Computed values

In₂C₃N₆ in C2/m, no. 12, under uniaxial strain of +3% in the [100] direction, other dimensions fixed | r2SCAN meta-GGA (remark: without LO-TO splitting) | highest zone-center phonon: 2105 cm-1
fluorite calcium difluoride, starting from the CaF2 prototype | r2SCAN meta-GGA (remark: without LO-TO splitting) | highest zone-center phonon: 331 cm-1 [measured: highest zone-centre phonon = 320 cm⁻¹ (fluorite, Raman spectroscopy)]
YNiB₂ in Amm2, no. 38, under uniaxial strain of +2.25% in the [100] direction, other dimensions fixed | CHGNet 0.3.0 (machine-learned potential) (remark: without LO-TO splitting) | highest zone-center phonon: 877 cm-1
rutile GeO2 in P42/mnm, +2% uniaxial strain along [110] | r2SCAN+D3(BJ) (remark: without LO-TO splitting) | highest zone-center phonon: 846 cm-1 [measured: unstrained GeO2 (rutile, P42/mnm): highest zone-centre phonon = 870 cm⁻¹ (single crystal, nonpolarized backscattering Raman)]
AgNa₂LaI₆ in R3, no. 146, keeping the KNa₂LaI₆ lattice | r2SCAN meta-GGA (remark: without LO-TO splitting) | highest zone-center phonon: 140 cm-1
Ta2NbRu6Pt3 in C2/m, at 6 GPa | r2SCAN meta-GGA (remark: without LO-TO splitting) | highest zone-center phonon: 247 cm-1
CoCu₂ in C2/m, no. 12 | DFT (PBEsol) (remark: without LO-TO splitting) | highest zone-center phonon: 284 cm-1
TaPt₂S₃Se₃ in P3m1, no. 156 | HSE06+D3(BJ) (remark: without LO-TO splitting) | highest zone-center phonon: 352 cm-1
Hg5SSeTe3 in R3m, +2% uniaxial strain along [0001] | Stillinger-Weber (force field) (remark: without LO-TO splitting) | highest zone-center phonon: 319 cm-1
KAgF₂ in P6₃/mmc, no. 194, -3% isotropic strain within the (112̄0) plane | DFT (PBEsol) (remark: without LO-TO splitting) | highest zone-center phonon: 349 cm-1
gamma-H₄NBr in P4/nmm, no. 129, under uniaxial strain of +1.5% in the [100] direction | PET-OMAD-S+D3(BJ) (machine-learned potential) (remark: without LO-TO splitting) | highest zone-center phonon: 3108 cm-1 [measured: unstrained H4NBr (phase II, disordered cubic (CsCl type), P-43m): highest zone-centre phonon = 3135 cm⁻¹ (single crystal, 300 K, F2 N-H stretch (nu3), highest Raman-active fundamental, Raman scattering)]
PbCl4 in C2/c, at 3 GPa | r2SCAN+D3(BJ) (remark: without LO-TO splitting) | highest zone-center phonon: 350 cm-1
ZrSe2 in R-3m | rVV10 (remark: without LO-TO splitting) | highest zone-center phonon: 232 cm-1
K₂LiScI₂Br₄ in I4/m, no. 87, under biaxial strain of +1.5% in the (110) plane, other dimensions fixed | r2SCAN meta-GGA (remark: without LO-TO splitting) | highest zone-center phonon: 255 cm-1
Nb2W4Mo3 in P-3m1 | PET-OMAD-S (machine-learned potential) (remark: without LO-TO splitting) | highest zone-center phonon: 235 cm-1
Si3C2 in Cm, -1.6% biaxial strain in the (001) plane | DFT (PBEsol) (remark: without LO-TO splitting) | highest zone-center phonon: 1002 cm-1